First-principles data

r2SCAN predicts that hydrogen at an interstitial site in Ni2AlSi3 (Pn-3m, no. 224) has a relaxation volume Ω_rel of an interstitial hydrogen atom of 2.8 Å³ and a change in total cell magnetisation on addition of one hydrogen atom of 0.00 μ_B.
HSE06 gives Pb15RhS32 (C2, no. 5) (remark: the magnetic order is undecided) a net magnetic moment μ of 0.02 μB/atom.
HSE06 gives Sn13Ge4 (Fd-3m, no. 227) a calculated electronic band gap of 0.88 eV.
r2SCAN gives BaMg30B42 (P3, no. 143) an E_f of -0.14 eV atom⁻¹.
HSE06 gives Mg4Ni3Ga2O10 (C2, no. 5) a calculated electronic band gap of 4.61 eV.
r2SCAN+rVV10 gives PbLu2Se4 (Pnma, no. 62) a modulus of elasticity in shear of 30 GPa and an elastic modulus of 77 GPa.
GW (G0W0 from r2SCAN) gives samarium tantalum oxynitride (Pmn2_1, no. 31) (remark: 4f levels left out) a calculated electronic band gap of 2.38 eV.
r2SCAN predicts that PrLuO2I2 (P4mm, no. 99) has a V/N of 25.3 Å^3/atom.
r2SCAN predicts that the (101) ordered CuSe0.5S0.5 surface (I-42d, no. 122) has a γ_surf of 0.51 J m-2.
r2SCANh predicts that Be15In2Ge15N32 (P1, no. 1) has a net magnetic moment μ of 0.00 μB/atom.
r2SCAN+rVV10 gives LuAl3Te6 (P-31c, no. 163) a crystallographic density Dx of 4.21 g/cm³, an energy relative to competing phases of 23 meV/atom and a cohesive energy per atom of 3.84 eV atom⁻¹.
r2SCAN gives the (103) surface of ZrNi2Si2 (I4/mmm) (no spin) a γ_surf of 1.81 J m-2.
r2SCAN+U predicts that Mn3In3SnSbO12 (R3, no. 146) has an E_f of -1.93 eV atom⁻¹.
r2SCAN+rVV10 gives LiCa4B3N6 (Im-3m, no. 229) a V/N of 12.6 Å^3/atom. Experimentally, it has a volume of 12.86 Å³/atom (diffraction).
r2SCAN+rVV10 gives CsNb3SnSb2 (C2/m) an E_f of -0.41 eV atom⁻¹.
r2SCAN predicts that Tl2HfF6 (C2/m, no. 12) has a net magnetic moment μ of 0.00 μB/atom.
r2SCAN gives ordered Sr2Zr1.5Ti1.5O8 (C2, no. 5) a net magnetic moment μ of 0.00 μB/atom.
r2SCAN+U+rVV10 gives a (001)-oriented surface of Cu5O4(O2) (P-1, no. 2) an ionization potential (IP) of 6.92 eV.
r2SCAN gives trinickel silicide (I-4, no. 82) a bulk modulus B0 of 211 GPa.
r2SCAN predicts that the (101) PdSn2 surface (P4/mbm, no. 127) has a γ_surf of 0.65 J m-2.
PET-OMat, by classical dynamics at 300 K gives neodymium hexaboride (Pm-3m, no. 221) (temperature: 1600) a linear expansion coefficient α at 300 K from uMLIP molecular dynamics of 10.3 ppm/°C.
HSE06 predicts that Mg7Mn8Sc4O21 (C2/m, no. 12) has a calculated electronic band gap of 3.67 eV.
r2SCAN gives Li9Ti20N30 (C2, no. 5) a net magnetic moment μ of 0.00 μB/atom.
HSE06+D3 predicts that Hg2CdSeS2 (Cmc2_1, no. 36) has a V/N of 25.8 Å^3/atom.